First-principles data

Calculations on RuCu2 (No. 63) with r2SCAN-L yield an atomic volume of 12.7 Å³/atom.
With PET-OMat-S+D3(BJ) (machine-learned potential), we obtain for ScClI2 (Cm) an atomic volume of 40.0 Å³/atom.
With PBEsol, we obtain for Sr2CaSnTe3Se (Pm) an atomic volume of 32.4 Å³/atom.
Calculations on Hg3SSe2 (No. 156) (at 2 gigapascals) with r2SCAN+D4 yield an atomic volume of 27.1 Å³/atom.
Calculations on Ba2Zn4AlGaIn2 (No. 38) with BEEF-vdW yield an atomic volume of 25.3 Å³/atom.
Calculations on In2SnS (I-42d) (-0.75% biaxial strain in the (001) plane) with LDA yield an atomic volume of 29.4 Å³/atom.
Calculations on Ga3B2As5 (Imm2) with HSEsol yield an atomic volume of 18.3 Å³/atom.
With PBEsol+D3(BJ), we obtain for MgLi2SnSe4 (No. 82) an atomic volume of 24.2 Å³/atom.
With LDA, we obtain for NbS (P-6m2) an atomic volume of 14.9 Å³/atom. Experimentally, NbS (P-6m2) has a volume of 15.55 Å³/atom (diffraction).
Calculations on MgCd3Pb2O8 (No. 166) with PBEsol yield an atomic volume of 13.9 Å³/atom.
Calculations on B2NP (No. 115) (at 2 gigapascals) with TPSSh yield an atomic volume of 8.6 Å³/atom.
Calculations on WMo2STe3Se2 (No. 8) with optB86b-vdW yield an atomic volume of 23.0 Å³/atom.
Calculations on HgBeZn2S2Se2 (P2) with r2SCAN-L yield an atomic volume of 21.3 Å³/atom.
Calculations on CrIr (No. 51) with HSE06 yield an atomic volume of 12.6 Å³/atom.
With PBEsol, we obtain for Sc2O2ClI (P4mm) an atomic volume of 18.6 Å³/atom.
With PET-MAD-S 1.6+D3(BJ) (machine-learned potential), we obtain for SC16 AlAs an atomic volume of 20.9 Å³/atom. Experiment gives AlAs (F-43m) a volume of 22.67 Å³/atom (diffraction).
With LDA, we obtain for CrB-type ZrSi an atomic volume of 16.9 Å³/atom. In the lab, ZrSi (Cmcm) shows a volume of 17.49 Å³/atom (diffraction).
Calculations on NaCeS2 (R-3m) with PBEsol yield an atomic volume of 23.7 Å³/atom.
Calculations on ZrVGe (No. 129) with r2SCAN yield an atomic volume of 16.8 Å³/atom.
With r2SCAN, we obtain for Cu2O (Pn-3m) an atomic volume of 12.8 Å³/atom. As measured, it has a volume of 12.96 Å³/atom (diffraction).
With PET-OMAD-S+D3(BJ) (machine-learned potential), we obtain for Al2B3N5 (No. 44) (+2% isotropic strain within the (001) plane) an atomic volume of 7.6 Å³/atom.
With r2SCAN, we obtain for HfTa2Nb3C6 (No. 99) an atomic volume of 11.4 Å³/atom.
With PET-MAD-S 1.6 (machine-learned potential), we obtain for HgZn2STe2 (No. 119) an atomic volume of 27.4 Å³/atom.
Calculations on PdCu2 (No. 12) with EAM (force field) yield an atomic volume of 13.0 Å³/atom.